Simulation summary

When MgCuO2 (Cmme) (-1.5% uniaxial strain along [010]) is calculated with HSE (remark: without LO-TO splitting), the highest zone-center phonon frequency is 590 cm-1.
When PdP2O6 (Pmna) (uniaxial strain ∥ [100]: +3%, transverse dimensions constant) is calculated with r²SCAN (remark: without LO-TO splitting), the highest zone-center phonon frequency is 1185 cm-1.
When wurtzite CdTe (P = 4 GPa) is calculated with r²SCAN (remark: without LO-TO splitting), the highest zone-center phonon frequency is 165 cm-1. In the lab, CdTe (F-43m) at ambient pressure shows a highest zone-centre phonon of 141 cm⁻¹ (Raman scattering).
We ran LDA on HP1-SiS2 (P2_1/c) (P = 2 GPa) (remark: without LO-TO splitting) and found that its highest zone-center phonon frequency is 597 cm-1. Measurements on SiS2 (bulk chain structure of edge-sharing tetrahedra, Ibam) at ambient pressure find a highest zone-centre phonon of 630 cm⁻¹ (Raman).